Calculated properties

tetragonal NaLi2CuO2 [I4mm] / AM05 / volume per atom: 12 A^3/atom
Sb2MnFeO6 [R3], +2% uniaxial strain along [0001] / SevenNet-l3i5 (machine-learned potential) / volume per atom: 13 A^3/atom
trigonal GaAl2N3 [P3m1] / GGA-PBE / volume per atom: 11 A^3/atom
monoclinic Li3RuCo2O6 [C2/m] / PBE+U / volume per atom: 9 A^3/atom
cubic Fe3NiSi [P2_13], +2.4% equibiaxial strain in (001) / SevenNet-l3i5 (machine-learned potential) / volume per atom: 12 A^3/atom
wurtzite CdS [P63mc], -1% biaxial strain in the (0001) plane / Stillinger-Weber (force field) / volume per atom: 24 A^3/atom [lab value: unstrained CdS (P63mc): volume = 25.12 Å³/atom (diffraction)]
orthorhombic ordered Zr0.25Ti0.75N [Cmmm], under uniaxial strain of +2% in the [100] direction / GGA-PBE / volume per atom: 10 A^3/atom
cubic SrHfO3 [Pm-3m], at 4 GPa / GGA-PBE / volume per atom: 14 A^3/atom
CuPt-type In0.5Ga0.5As, -1% equibiaxial strain in (0001) / GGA-PBE / volume per atom: 26 A^3/atom
tetragonal Tl2Te5 [I4/m] / rev-vdW-DF2 / volume per atom: 36 A^3/atom
orthorhombic ZrSi2O6 [C222] / MACE-MPA-0 (machine-learned potential) / volume per atom: 17 A^3/atom
orthorhombic NbW2MoSe8 [Pmm2], -0.75% equibiaxial strain in (010) / PBE+D3(BJ) / volume per atom: 20 A^3/atom
AlSn [P-6m2] / DFT-LDA / volume per atom: 24 A^3/atom
trigonal ordered CdS0.5Te0.5 [P3m1], +0.75% equibiaxial strain in (0001) / SCAN / volume per atom: 30 A^3/atom
beta-Ge3N4 [P6_3/m], +3% equibiaxial strain in (0001) / GGA-PBE / volume per atom: 13 A^3/atom
rhombohedral BiAlO3 [R3m], -1.5% equibiaxial strain in (0001) / GGA-PBEsol / volume per atom: 11 A^3/atom